wurtzite ZnO by Boltzmann equation in r2SCAN → share of the lattice thermal conductivity that is tunnelling between modes at 300 K by the Boltzmann equation in r2SCAN 0.19 %, ratio of the best direction's lattice thermal conductivity to the worst's at 300 K by the Boltzmann equation in r2SCAN 1.14, lattice thermal conductivity in its worst direction at 300 K by the Boltzmann equation in r2SCAN 46.57 W/(m K), mean width of the phonons, as a share of their frequency, at 300 K by the Boltzmann equation in r2SCAN 0.77 %, mean lattice thermal conductivity in r2SCAN at 300 K 48.8 W/(m K); vs lab value: thermal conductivity = 60 W/(m K) (300 K)
cubic Ru2 Sc1 Zr1 [Fm-3m] by DFT-r2SCAN → formation energy -0.71 eV per atom
tetragonal C1 In2 S1 [I-42d] by DFT-r2SCAN → magnetic moment 0.00 μB per atom
Rb6AlSb3 [P21/m], temperature: 300, carriers: electrons, doping: 19 by DFT-r2SCAN → mobility of electrons at 300 K by AMSET along the second-best axis 68 cm²/(V s), share of polar phonons in the pure crystal's scattering of electrons at 300 K 99 %, rate at which polar phonons scatter electrons in the pure crystal at 300 K 113.4 per ps, mobility with 10¹⁹ electrons per cm³ at 300 K by AMSET 141 cm²/(V s), conductivity with 10¹⁹ electrons per cm³ at 300 K by AMSET 226 S/cm, peak power factor with electrons at 300 K by AMSET along the best axis 6.3 μW/(cm K²)
orthorhombic Cd2 Mg1 Te3 [Imm2], (130) surface plane by r2SCAN+rVV10 → surface energy 0.49 J/m²
orthorhombic Ag2 Hg1 S1 Se3 Si1 [Pmn2_1] by MPB, on r2SCAN+rVV10 with the gap of HSE06 → least pitch of two waveguides at 1550 nm 1400 nm
monoclinic O7 Rb2 W2 [P2_1/c] by perturbation theory (r2SCAN+U) → electronic permittivity, as AMSET was given it 3.7
PtSi [P212121] by DFT (LDA) → magnetic moment 0.00 μB per atom
CdV2O6 [Pbcn] by DFT-r2SCAN → volume 11.1 Å³ per atom; vs lab value: CdV2O6 (C2/m): volume = 12.01 Å³/atom (diffraction)
CaNiIn4 [Cmcm], (100) surface, no spin by r2SCAN+rVV10 → surface energy 1.04 J/m²
monoclinic B1 Ba1 S3 [P2_1/c], temperature: 300 by Boltzmann equation in r2SCAN → mean lattice thermal conductivity in r2SCAN at 300 K 0.79 W/(m K), lattice thermal conductivity in its worst direction at 300 K by the Boltzmann equation in r2SCAN 0.60 W/(m K), ratio of the best direction's lattice thermal conductivity to the worst's at 300 K by the Boltzmann equation in r2SCAN 1.81, mean width of the phonons, as a share of their frequency, at 300 K by the Boltzmann equation in r2SCAN 3.70 %, share of the lattice thermal conductivity that is tunnelling between modes at 300 K by the Boltzmann equation in r2SCAN 19.00 %
cubic Cu2 Ga1 Hf1 [Fm-3m] by DFT-r2SCAN → shear modulus 45 GPa, Young's modulus 123 GPa
wurtzite BeO by DFT-r2SCAN → volume 6.9 Å³ per atom; vs lab value: volume = 6.90 Å³/atom (diffraction)
orthorhombic Ba1 Ca1 Sn2 [Cmcm] by the bands' velocities (r2SCAN, with PBEsol's spin-orbit correction) → plasma energy in r2SCAN 1.63 eV
monoclinic Bi2 O1 Y2 [C2/m] by r2SCAN+rVV10 → bulk modulus 58 GPa
rhombohedral C2 Cs2 O6 Sr1 [R-3m], element: C, hole: whole by r2SCAN, with a whole hole → first inflection of the C K edge with a whole hole 289.0 eV, first peak of the C K edge with a whole hole 289.4 eV, cross-section at the first peak of the C K edge with a whole hole 9.453 Mb, tallest peak of the C K edge with a whole hole 289.4 eV
Ag2MgSiTe4 [I-4], temperature: 900, bands: hse06, carriers: holes, doping: 19 by strained cells' stresses (r2SCAN) → longitudinal modulus, as AMSET was given it 62 GPa
monoclinic Ba2 O8 Sn3 [C2/m] by an optimally tuned hybrid (PBE-based) → tuned share of exact exchange at short range 25.3 %, spread of the Wannier function that it's tuned on 1.08 Å²
rhombohedral Co4 Fe3 Ga1 [R-3m] by phonons alone in PBEsol, with the spins held in order, at 300 K → phonon-limited resistivity at 300 K 3.97 μΩ cm, phonon-limited mean free path of electrons at 300 K 35.2 nm
Cu2ZnSiTe2Se2 [P1] by DFT-HSE06 → calculated least direct gap 1.72 eV, calculated band gap with spin-orbit coupling 1.60 eV, density 5.45 g/cm³, energy above competing phases 11 meV/atom
rhombohedral C4 Nb3 Zr1 [R-3m], wavelength: 633, thickness: 10 by DFT-r2SCAN → yellowness b* 4, chroma C* 8, share of sunlight that a flat surface absorbs 43 %, transmittance of daylight through a film 10 nm thick 46 %, width of the hyperbolic range of photon energy 0.00 eV, contrast of the reflectance between polarisations at 633 nm 3 points
orthorhombic Ge2 Li1 N3 [Cmc2_1] by a photodiode's simulation (drift-diffusion, with HSE06's gap and AMSET on r2SCAN's bands) (remark: for evenly absorbed light, since the calculation absorbs none) → photodiode bandwidth 1.69 GHz, saturation current density 287.1 A/cm²
tetragonal Ca2 Cu1 N2 [I4/mmm] by r2SCAN+rVV10 (remark: the magnetic order is undecided) → largest atomic moment 0.26 μB, magnetisation 0.15 T, size of the spin polarisation at Fermi level 78 %, lead of parallel spins over the best other order 3 meV per magnetic atom
C15 TiCo2 [Fd-3m] by DFT-r2SCAN → largest atomic moment 1.54 μB, magnetisation 0.64 T, size of the spin polarisation at Fermi level 18 %
orthorhombic Cu4 Sc3 Si4 [Immm] by DFT-r2SCAN → density 5.08 g/cm³, energy above competing phases -34 meV/atom, cohesive energy 4.86 eV/atom, states at Fermi level 0.20 per eV per atom
rhombohedral B2 Ni1 O6 Pb1 [R-3] by r2SCAN+U, with HSE06's ε∞ → static dielectric constant 9.6
PbAuO2 [P-1] by DFT-r2SCAN → magnetic moment 0.00 μB per atom
tetragonal Be1 Cd1 Se2 [I-42d], temperature: 300 by r2SCAN+rVV10 → lattice thermal conductivity in its best direction at 300 K by the Boltzmann equation in r2SCAN 7.82 W/(m K), mean lattice thermal conductivity with one isotope of each element at 300 K by the Boltzmann equation in r2SCAN 7.53 W/(m K), share of the heat-carrying phonons' scattering that is by four-phonon collisions at 300 K by the Boltzmann equation in r2SCAN 12.1 %, free path beyond which half of the heat is carried at 300 K by the Boltzmann equation in r2SCAN 159.6 nm, lattice thermal conductivity along a at 300 K by the Boltzmann equation in r2SCAN 7.82 W/(m K), lattice thermal conductivity along b at 300 K by the Boltzmann equation in r2SCAN 7.82 W/(m K)
tetragonal Al2 Ba1 In2 [I4/mmm], (110) surface plane by DFT-r2SCAN → work function 3.51 eV
orthorhombic Ca1 O5 Ti2 [Cmcm] by G0W0 from r2SCAN, before the exciton → calculated band gap by G0W0, before the exciton 4.37 eV
orthorhombic Cu2 Ge1 Se2 Te1 [Imm2] by DFT-r2SCAN → mean absorption of a small sphere in water from 400 to 700 nm 10.0 μm² per μm³
monoclinic In1 Mg16 Sr2 [Cm], spin-orbit: if heavy by DFT-r2SCAN → logarithmic mean energy of the phonons that couple 16.3 meV, product of λ and the phonons' mean square energy in r2SCAN, with any correction for spin-orbit coupling 106 meV²